- Sc-Zr-Ti compound ScZr₃Ti₂ (space group #189): DFT-r2SCAN cell volume per atom 21.8 Å³/atom
- calcium zirconium bismuth antimonide Ca₂Zr₂BiSb (space group #99): r²SCAN+rVV10 cell volume per atom 27.0 Å³/atom
- rubidium potassium carbide RbKC₂ (space group #62): DFT-r2SCAN cell volume per atom 25.3 Å³/atom
- Sr-Rh-Ag compound Sr₄RhAg₂ (space group #12): DFT-r2SCAN cell volume per atom 33.7 Å³/atom
- Pd-Cu-In compound Pd₆Cu₂In (space group #12): DFT-r2SCAN cell volume per atom 14.7 Å³/atom
- barium platinum tin germanide Ba₂Pt₆SnGe (space group #12): DFT-r2SCAN cell volume per atom 23.0 Å³/atom
- C₄H₁₂CaO₁₀ (space group #2): r²SCAN+rVV10 cell volume per atom 8.5 Å³/atom [measured: volume 8.90 Å³/atom (293 K, diffraction)]
- Y-Ni-Bi compound Y₆Ni₂Bi (space group #71): DFT-r2SCAN cell volume per atom 26.5 Å³/atom